With LDA, we obtain for ordered Ge0.25Si0.75 (space group P2/m) an atomic volume of 20 Å^3/atom. Calculations on Sc2O (space group P6_3mc) with PBEsol yield an enthalpy of formation of -2.0 eV per atom. Calculations on AgPt (space group P-3m1) (in the AuAg lattice) with HSE06 yield a mean density of states in a window of roughly ±0.2 eV centred on EF of 0.486 states/eV per atom and a Fermi velocity averaged over the Fermi surface of 7.269 10⁵ m/s. Calculations on BiPtLaO6 (space group P312) with GW (G₀W₀@HSE06) yield a computed Eg of 3.2 eV. Calculations on PtPd2Tl (space group C2/m) with HSE06 yield a computed Eg of 0.0 eV. With B3PW91, we obtain for Cd5HgS4Se2 (space group P3m1) a computed Eg of 1.7 eV. Calculations on Mg3CdTe4 (space group P-43m) with r2SCAN (remark: without LO-TO splitting) yield an ω_max(Γ) of 269 cm-1. Calculations on HgAu2SiTe4 (space group I-42m) with r2SCAN yield an atomic volume of 31 Å^3/atom. Experimentally, unstrained FeNaCs2Cl6 (Fm-3m) has an ordered moment of 3.4 μB (for Fe, 1.5 K, neutron powder diffraction). Calculations on FeNaCs2Cl6 double perovskite (space group Fm-3m) (+2.25% shear deformation between [001] and [110]) with PBEsol+SOC yield a largest single-site spin moment (m_max) of 3.864 Bohr magnetons and a maximum on-site orbital magnetic moment (absolute value) of 0.034 Bohr magnetons. Experiment gives Fe3Ge (P63/mmc) a volume of 12.21 Å³/atom (diffraction). Calculations on Fe3Ge (space group Fm-3m) with r2SCAN yield an atomic volume of 12 Å^3/atom. Calculations on Zr2Ti2Se3S5 (space group Cm) with HSE06+D3(BJ) yield an enthalpy of formation of -1.6 eV per atom. With PBEsol, we obtain for L12 GaPt3 (remark: without LO-TO splitting) an ω_max(Γ) of 198 cm-1. With rVV10, we obtain for VTaN (space group P-3m1) an atomic volume of 12 Å^3/atom. With HISS, we obtain for Ba2SeH2 (space group I4/mmm) (-0.5% biaxial strain in the (100) plane) a computed Eg of 3.3 eV. Calculations on KNaAg2C4N4 (space group P2/m) (at 8 GPa) with PBEsol (remark: without LO-TO splitting) yield an ω_max(Γ) of 2185 cm-1. Calculations on In2SeI4 (space group I4/mmm) with PBEsol (remark: without LO-TO splitting) yield an ω_max(Γ) of 148 cm-1.